{"compound": "IrTeBr", "space_group": "C2/m", "method": "rev-vdW-DF2", "volume per atom [Å³ per atom]": 25.2}
{"compound": "Mn3FePd2Ni6", "space_group": "Pmm2", "method": "hybrid DFT (HSE06)", "magnetic moment per atom [μB per atom]": 1.66}
{"compound": "CoPb", "space_group": "C2/m", "method": "r2SCAN+rVV10", "density of states within about 0.2 eV of the Fermi energy [states/eV per atom]": 0.708}
{"compound": "FeAu12In3", "space_group": "P4/mmm", "method": "hybrid DFT (HSE06)", "magnetic moment per atom [μB per atom]": 0.20}
{"compound": "Ti2GaC", "space_group": "R3m", "system": "uniaxial [1-100] strain of -1%", "method": "DFT (r2SCAN)", "calculated band gap Eg [eV]": 0.00}
{"compound": "Co7Pb", "space_group": "I4/mmm", "method": "DFT-PBEsol", "remark": "without LO-TO splitting", "top zone-centre optical mode [cm-1]": 265}
{"compound": "CaCu6As2", "space_group": "P4/mmm", "system": "+1.12% shear strain between [110] and [001]", "method": "DFT (r2SCAN)", "remark": "doubtful: the k-mesh, or the interpolation on it, may be too coarse", "smallest first-neighbour distance of arsenic [Å]": 2.397, "maximum distance from As to its first-shell neighbors [Å]": 2.402}
{"compound": "Ca2MgNi4Al3", "space_group": "P-4m2", "method": "r2SCAN-L", "remark": "doubtful: it includes the strain energy of another functional's geometry", "E_f [eV per atom]": -0.36}
{"compound": "CsBrF2", "space_group": "P6_3/mmc", "method": "WC", "E_f [eV per atom]": -1.83}
{"compound": "rock-salt calcia", "method": "hybrid DFT (HSE06)", "calculated band gap Eg [eV]": 5.32, "experimental value": "optical gap = 6.9 eV (at an unstated temperature)"}
{"compound": "KSbI4", "space_group": "C2/m", "method": "SevenNet-0+D3(BJ) (machine-learned potential)", "bulk modulus K [GPa]": 13}
{"compound": "ordered CdSn0.5Ge0.5As2", "space_group": "Aem2", "method": "hybrid DFT (HSE06)", "calculated band gap Eg [eV]": 0.00}
{"compound": "BaNiS2O8", "space_group": "R-3", "method": "MS0", "remark": "doubtful", "orientationally averaged effective hole mass (harmonic average) [m_0]": 2.568}
{"compound": "C6H10N2O4", "space_group": "Ibam", "system": "P = 2 GPa", "method": "MACE-MPA-0+D3(BJ) (machine-learned potential)", "volume per atom [Å³ per atom]": 7.9, "experimental value": "C6H10N2O4 (Ibam) at ambient pressure: volume = 8.17 Å³/atom (293 K, diffraction)"}
{"compound": "BeHg2ZnTe4", "space_group": "P-4m2", "method": "DFT (r2SCAN)", "elastic constant C13 [GPa]": 38.29, "elastic constant C33 [GPa]": 66.86, "elastic constant C44 [GPa]": 26.63, "ν_VRH": 0.311, "speed of sound (longitudinal, polycrystalline) [km s⁻¹]": 3.298, "transverse sound velocity vt of the polycrystalline aggregate [km s⁻¹]": 1.726}
{"compound": "Ti", "space_group": "P6/mmm", "system": "+1% uniaxial strain along [0001]", "method": "rMS-RPBEl", "average electron speed at the Fermi level [10⁵ m/s]": 2.158, "E_strain [meV/atom]": 1.100, "longitudinal stress in uniaxial tension (+) or compression (−) [GPa]": 2.513}
{"compound": "SnSiCo6Ge4", "space_group": "P6/mmm", "method": "MACE-MPA-0 (machine-learned potential)", "volume per atom [Å³ per atom]": 14.0}
{"compound": "ScCoBC", "space_group": "Pm", "system": "Pm-ordered, unlike-pair fraction 33%", "method": "r2SCAN+rVV10", "E_f [eV per atom]": -0.36}
{"compound": "β-RbCuC2", "method": "DFT (r2SCAN)", "shear modulus (VRH average) [GPa]": 15.55, "aggregate Young's modulus Y (VRH) [GPa]": 40.27, "elastic constant C11 [GPa]": 27.89, "elastic constant C12 [GPa]": 15.51, "elastic constant C13 [GPa]": 0.81}
{"compound": "Co5Al4Si", "space_group": "P4/mmm", "method": "PET-OMat-S (machine-learned potential)", "E_f [eV per atom]": -0.59}
{"compound": "Nb5Mo", "space_group": "Cmmm", "method": "DFT (r2SCAN)", "volume per atom [Å³ per atom]": 17.5}
{"compound": "LiHg2InSe2S2", "space_group": "P-4", "system": "+2% biaxial strain in the (001) plane, other dimensions held", "method": "HSE03", "calculated band gap Eg [eV]": 1.27}
{"compound": "ScZr2Rh4Zn", "space_group": "R-3m", "system": "+3% biaxial strain in the (11-20) plane", "method": "PET-MAD-S 1.6 (machine-learned potential)", "E_strain [meV/atom]": 15.98, "avg. in-plane stress (+ = tension) [GPa]": 4.835}
{"compound": "Co2TlO3", "space_group": "P-1", "method": "PBE+U", "E_f [eV per atom]": -1.10}
{"compound": "La3Fe2Co6Ni", "space_group": "R-3m", "method": "DFT (r2SCAN)", "volume per atom [Å³ per atom]": 15.9}
{"compound": "MnPd4Pt", "space_group": "C2/m", "system": "+2% biaxial strain in the (001) plane", "method": "DFT-PBEsol", "calculated band gap Eg [eV]": 0.00}
{"compound": "Pb6ZnSTe6", "space_group": "R3m", "method": "PET-OMAD-S (machine-learned potential)", "elastic constant C44 [GPa]": 23.64, "ν_VRH": 0.390}
{"compound": "TaZn7", "space_group": "Fm-3m", "system": "uniaxial [111] strain of +1.5%", "method": "PET-OMAD-S (machine-learned potential)", "volume per atom [Å³ per atom]": 14.6}
{"compound": "MgCu2GeTe4", "space_group": "Pmm2", "method": "DFT-PBEsol", "calculated band gap Eg [eV]": 0.00}
{"compound": "ε-Ti2N", "space_group": "P42/mnm", "system": "+1.2% biaxial strain in the (100) plane", "method": "r2SCAN+D3(BJ)", "volume per atom [Å³ per atom]": 12.2, "experimental value": "unstrained Ti2N (P42/mnm): volume = 12.37 Å³/atom (diffraction)"}
{"compound": "C14H8S2", "space_group": "P21/c", "method": "MGGAC", "orientationally averaged effective hole mass (harmonic average) [m_0]": 3.146}
{"compound": "SnTiS2Se2", "space_group": "P-1", "method": "r2SCAN+D3(BJ)", "density of states within about 0.2 eV of the Fermi energy [states/eV per atom]": 0.202}